RbScHgBr6 (rubidium scandium mercury bromide) in No. 149 | HSE06 (remark: doubtful) | hole effective mass (harmonic mean over directions) 3.325 mₑ
CoTeMoO6 in No. 18 | HSE06 (remark: not the ground state) | hole effective mass (harmonic mean over directions) 4.479 mₑ | largest on-site spin moment 2.705 μB [experiment: ordered moment 3.444 μB (single crystal, for Co, 5 K, single-crystal neutron diffraction)]